Computed values

PBE predicts that TaP in I41md (+1.12% shear strain between [100] and [001]) (remark: without LO-TO splitting) has a highest zone-center phonon frequency of 404 cm⁻¹. As measured, unstrained TaP (I41md) has a highest zone-centre phonon of 411 cm⁻¹ (single crystal, Raman at room temperature).

PBEsol gives magnesium metavanadate (MgV<sub>2</sub>O<sub>6</sub>) in C2/m (under an applied pressure of 2 GPa) (remark: without LO-TO splitting) a highest zone-center phonon frequency of 925 cm⁻¹. In experiments on MgV2O6 (monoclinic brannerite-type, C2/m) at ambient pressure, the highest zone-centre phonon is 922 cm⁻¹ (powder, 300 K, Raman).